Calculated properties

Crystal & Space group & Method & Volume [Å³/atom] & experiment \\
\hline
Sc2PSbO8 & Cmmm & HSE06 & 10.6 & - \\
Co2Cu3Ni2 & Cm & SevenNet-0 (machine-learned potential) & 11.3 & - \\
NiPd7Cu2Ag2 & P1 & PBEsol & 14.1 & - \\
Cu4PdPt5 & P4/mmm & r2SCAN & 13.8 & - \\
Sr4Sb2N & I4/mmm & r2SCAN & 31.4 & - \\
Ta3WN4 & C2 & r2SCAN+SOC & 10.6 & - \\
AgScSe2 & P-3m1 & MACE-MPA-0 (machine-learned potential) & 22.1 & - \\
AlFe2 & P-3m1 & r2SCAN & 12.3 & - \\
SiSnZr3 & Cmmm & PBEsol & 20.2 & - \\
Sr3Pb2Nb4O15 & P3m1 & MACE-MPA-0 (machine-learned potential) & 14.1 & - \\
KAgReBr6 & P312 & r2SCAN & 33.7 & - \\
CeHg & Pm-3m & PBEsol & 26.3 & volume 27.61 Å³/atom (diffraction) \\
Ba3Zn2Sn2Pb2 & Cm & r2SCAN & 33.8 & - \\
4H-gallium monoselenide & - & r2SCAN+D3(BJ) & 24.5 & volume 24.41 Å³/atom (diffraction) \\
Ca2IrPtSn4 & Amm2 & SevenNet-l3i5 (machine-learned potential) & 23.3 & - \\
ordered GaP0.5As0.5 & Pmc21 & HSE06 & 21.5 & - \\